Simulation summary

DFT-LDA run on rhombohedral FeCo₃S₈ (R-3), +1% equibiaxial strain in (0001) finished: net spin moment = 0.23 μB per atom
PBE+U run on Ca2CrP2O9 (P21/m) finished: net spin moment = 0.14 μB per atom
HSE06 hybrid DFT run on monoclinic Ti₂Nb₃CrN₆ (Cm) finished: net spin moment = 0.15 μB per atom
GGA-PBE run on cubic double perovskite Sr₂CrReO₆, -3% equibiaxial strain in (111) (remark: doubtful) finished: net spin moment = 0.10 μB per atom; vs measured: Sr2CrReO6 (Fm-3m): saturation moment per atom 0.129 μB (film, magnetometry)
r2SCAN+rVV10 run on hexagonal MoReS₄ (P-6m2) finished: net spin moment = 0.15 μB per atom
r2SCAN meta-GGA run on orthorhombic BaMnGe₂O₇ (Cmcm) finished: net spin moment = 0.00 μB per atom
GGA-PBE run on Co3Ni3Cd2C2 (P4mm), +1% biaxial strain in the (110) plane finished: net spin moment = 0.11 μB per atom
PBE+U run on tetragonal Sr₂Co₂SnO₇ (P-42₁m) finished: net spin moment = 0.00 μB per atom
rev-vdW-DF2 run on hexagonal MoVS₄ (P-6m2), -2% [1-100] uniaxial strain finished: net spin moment = 0.11 μB per atom
GGA-PBEsol run on Fe2OF3 (Cmcm) (remark: not the ground state; doubtful) finished: net spin moment = 1.50 μB per atom
DFT-LDA run on rhombohedral Ca₆CoNiTi₂O₁₂ (R32) finished: net spin moment = 0.23 μB per atom
GGA-PBE run on orthorhombic Fe₂AlB₂ (Cmmm) finished: net spin moment = 0.53 μB per atom; vs measured: saturation moment per atom 0.48 μB (2 K, saturation magnetisation)